Formula; Space group; expt.; Functional; Result
Heusler Ni2MnAl; -; Ni2MnAl (alloy, Pm-3m): formation enthalpy -128 kJ/mol, or -0.3317 eV/atom (high-temperature direct reaction calorimetry); GGA-PBE; heat of formation -0.4 eV/atom
AlCrVO7; P2_1/c, #14; -; r²SCAN; magnetic moment 0.0 μ_B/atom